DFT results

Calculations on YAlO3 in Imma with DFT-r2SCAN yield a mean atomic volume of 10.1 Å³/atom. In experiments on YAlO3 (P63/mmc), the volume is 12.34 Å³/atom (diffraction).
With the study of a defect in HSE06 (on r2SCAN's structures), we obtain for a Ba_{Rb} center in Rb2PtH6 in Fm-3m an E_C − E_D (HSE06) of 0.47 eV and a HSE06 depth of the defect's deepest level from the nearer band edge of 0.47 eV.
Calculations on LiNiF4 in C2/m with r2SCAN+U yield an E_f of -2.34 eV atom⁻¹.
Calculations on SmPt2B2C in I4/mmm with DFT-r2SCAN yield a D_calc of 12.18 g/cm3, an energy relative to competing phases of 26 meV/atom and a DOS at the Fermi level of 0.36 per eV per atom.
With DFT-r2SCAN, we obtain for Th3RhIr2Sn3 in P-62m a computed band gap E_g of 0.00 eV.
Calculations on MnFeSb in P4/nmm with DFT-r2SCAN yield a mean atomic volume of 17.6 Å³/atom.
With DFT-r2SCAN, we obtain for a (11-21)-oriented surface of LaMgPt in P-62m an E_surf of 0.97 J/m².
With DFT-r2SCAN, we obtain for BaTa2O3(AsO4)2 in R-3c a r2SCAN-calculated ε_inf of 3.67.
With PBEsol, we obtain for Si: silicon with 1 Al and 1 F added, in charge state +1, structure 9fe602 a ΔE vs. initial structure of 0.00 eV.
With DFT-r2SCAN, we obtain for AcPtInSn2 in P4mm a D_calc of 9.77 g/cm3, an energy relative to competing phases of 8 meV/atom, a cohesive energy of 4.38 eV atom⁻¹ and a DOS at the Fermi level of 0.19 per eV per atom.
With DFT-HSE06, we obtain for Ca3Al2P4 in C2/c a computed band gap E_g of 1.93 eV.
With r2SCAN+rVV10, we obtain for Na3Mg2SbO6 in C2/m a magnetic moment per atom of 0.00 μ_B/atom.
Calculations on TaS2Cl2 in P-1 with DFT-HSE06 yield a computed minimum direct energy gap of 2.48 eV.
With r2SCAN+rVV10, we obtain for a (111)-oriented surface of D03 LaMg3 an E_surf of 1.11 J/m².
With TASK, we obtain for LiAlGeO4 in Imma a computed energy difference ΔE_g between the smallest direct and fundamental band gaps in TASK of 0.03 eV.
Calculations on LuOAt in C2/m with HSE06+D3 yield a computed minimum direct energy gap of 3.32 eV, a D_calc of 9.00 g/cm3 and an energy relative to competing phases of 12 meV/atom.
Calculations on a (111)-oriented surface of CoBe3 in Pm-3m (without spin polarization) with DFT-PBE yield an E_surf of 1.88 J/m².
With DFT-r2SCAN, we obtain for SrLaCu2O6 in R32 an E_f of -1.92 eV atom⁻¹.
With r2SCAN+U, we obtain for Pb2NiF6 in I4/mmm a maximum atomic magnetic moment μ_max of 1.72 Bohr magnetons, a μ_0M_s of 0.00 T and an energy of the lowest non-ferromagnetic order relative to the ferromagnetic state of -57 meV per magnetic atom.
With r2SCAN+rVV10, we obtain for a (0001)-oriented surface of Ac3Th6C7 in P-3m1 an E_surf of 0.61 J/m².
With r2SCAN+rVV10, we obtain for a (111)-oriented surface of Rh4H3 in Pm-3m an E_surf of 1.81 J/m².
With DFT-PBE, we obtain for the (101) surface of WPt in P4/mmm an E_surf of 2.18 J/m².
Calculations on Ca3Mg4Si4 in Immm with DFT (LDA) yield a magnetic moment per atom of 0.00 μ_B/atom.
Calculations on Ni2Sc2O7 in Fd-3m with DFT-r2SCAN yield a mean atomic volume of 9.6 Å³/atom.
With DFT-r2SCAN, we obtain for NaScO2 in I41/amd a magnetic moment per atom of 0.00 μ_B/atom.
Calculations on Ruddlesden–Popper NaNdTiO4 in P4/nmm with DFT-r2SCAN yield a D_calc of 5.14 g/cm3 and an energy relative to competing phases of -2 meV/atom.
With DFT-r2SCAN, we obtain for Cu3CdZnIn in Pmma a mean atomic volume of 14.9 Å³/atom.
With DFT-r2SCAN, we obtain for Ni4CdB4 in Immm a computed band gap E_g of 0.00 eV.
With an estimate of Ce³⁺'s light (PBEsol ΔSCF and a learned potential's force constants, scaled to measurement), we obtain for KSrYF6 in P-6 an estimated Ce³⁺ 5d–4f photoluminescence (PL) energy of 4.67 eV.
With DFT-r2SCAN, we obtain for a (100)-oriented surface of ScCu3 in I4/mmm an E_surf of 1.52 J/m².
With HSE (33% exact exchange) defect energies in mass action, we obtain for ZnTe grown at 1000 °C (anion share 0.2) with As at a doping level of 10^19.9 cm⁻³ a log10 p (cm^-3) of 19.81, a log₁₀ of the solute saturation concentration in cm⁻³ of 19.83 and a thermodynamic supersaturation of 0.0309 eV.
Calculations on La3Co4Ge2Si2 in I4/mmm with DFT-r2SCAN yield a magnetic moment per atom of 0.00 μ_B/atom.